First-principles data

DFT-LDA predicts that GaN (Fmm2, no. 42) has a V/N of 12.5 Å³/atom. Experimentally, GaN (P63mc) has a volume of 11.52 Å³/atom (diffraction).